First-principles data

According to r2SCAN meta-GGA, Sc6WO12 in R-3 has a theoretical VBM–CBM gap of 3.63 eV.
At the HSE06+D3 level, Cu2ZnSiTe4 in I-42m shows a theoretical VBM–CBM gap of 1.18 eV. Experiment gives it a band gap of 1.47 eV (stannite, 300 K, direct).
According to r2SCAN+rVV10, Zr6CCl12 in R-3 has a theoretical VBM–CBM gap of 0.63 eV.
At the r2SCAN meta-GGA level, Mg2NiSi in P63/mmc shows a theoretical VBM–CBM gap of 0.00 eV.
At the r2SCAN meta-GGA level, RbAl(SeO4)2 in P-3 shows a theoretical VBM–CBM gap of 4.55 eV.
According to DD-RSH-CAM, Na3CH2Cl3 in Cmme has a theoretical VBM–CBM gap of 9.04 eV.
According to HSE06 hybrid DFT, aluminium arsenate in R32 has a theoretical VBM–CBM gap of 5.25 eV.
According to HSE06 hybrid DFT, SrSnAs2 in I4/mcm has a theoretical VBM–CBM gap of 0.39 eV.
According to HSE06 hybrid DFT, CaMg2As2 in P-3m1 has a theoretical VBM–CBM gap of 1.89 eV.
At the DD-r2SCANH with spin-orbit coupling level, sulvanite-type copper tantalum selenide shows a theoretical VBM–CBM gap of 2.66 eV. Experimentally, Cu3TaSe4 (P-43m) has a band gap of 2.43 eV (powder, optical absorption).
At the HSE06+D3 level, magnesium sulfite in R-3 shows a theoretical VBM–CBM gap of 6.16 eV.
At the HSE06 hybrid DFT level, scheelite-type strontium chromate shows a theoretical VBM–CBM gap of 3.84 eV. Experimentally, SrCrO4 (monazite-type, P21/c) has a band gap of 2.45 eV (optical absorption).
According to r2SCAN meta-GGA, CaCeBi2O6 in Pm has a theoretical VBM–CBM gap of 2.09 eV.
At the r2SCAN meta-GGA level, NaPa9 in C2/m shows a theoretical VBM–CBM gap of 0.00 eV.
According to r2SCAN meta-GGA, LuMoO4Cl in P-1 has a theoretical VBM–CBM gap of 3.23 eV.
At the HSE06 hybrid DFT level, AgSbP14 in Pnma shows a theoretical VBM–CBM gap of 1.85 eV.
According to r2SCAN meta-GGA, Zn3AsI3 in Amm2 has a theoretical VBM–CBM gap of 1.86 eV.
According to HSE06 hybrid DFT, Sr5ZrTi4O15 in R-3m has a theoretical VBM–CBM gap of 3.54 eV. As measured, SrTi0.8Zr0.2O3 (alloy, Pm-3m) has a band gap of 3.19 eV (nanostructure, UV-visible absorption onset).
According to HSE06 hybrid DFT, BaAl2Te4 in P4/nbm has a theoretical VBM–CBM gap of 2.26 eV.
At the evGW0 level, sodium yttrium oxide in R-3m shows a theoretical VBM–CBM gap of 7.14 eV.
At the r2SCAN+rVV10 level, NpO3F in Immm shows a theoretical VBM–CBM gap of 1.28 eV.
At the r2SCAN meta-GGA level, NaHf4P5 in C2/m shows a theoretical VBM–CBM gap of 0.00 eV.
At the r2SCAN+rVV10 level, Cs2PtF4 in P4/mmm shows a theoretical VBM–CBM gap of 3.01 eV.
At the HSE06 hybrid DFT level, tungsten(VI) oxide in P21/c shows a theoretical VBM–CBM gap of 3.25 eV. Measurements on WO3 (phase not stated) find a band gap of 2.8 eV (indirect, approximate).
According to HSE06 hybrid DFT, KNdTe2 in R-3m (remark: 4f levels left out) has a theoretical VBM–CBM gap of 1.86 eV.
According to r2SCAN+rVV10, aluminum antimonate in P21212 has a theoretical VBM–CBM gap of 2.93 eV.
According to HSE06 hybrid DFT, TlNbOBr4 in C2 has a theoretical VBM–CBM gap of 1.78 eV.
According to GGA-PBE, CaLa2Ir3Sn3 in Amm2 has a theoretical VBM–CBM gap of 0.00 eV.
According to HSE06 hybrid DFT, Na5O(OH)3 in Cm has a theoretical VBM–CBM gap of 3.03 eV.
At the HSE06 hybrid DFT level, silver selenate in Fddd shows a theoretical VBM–CBM gap of 2.17 eV.
According to HSE06 hybrid DFT, ZnNiF6 in R-3 has a theoretical VBM–CBM gap of 3.72 eV.
At the r2SCAN meta-GGA level, RaNpN2 in R-3m shows a theoretical VBM–CBM gap of 0.00 eV.